First-principles data

Task: estimate the r²SCAN result for monazite-type YPO₄.
Answer: mean atomic volume 11.3 A^3/atom
Measurements on YPO4 (I41/amd) find a volume of 11.90 Å³/atom (diffraction).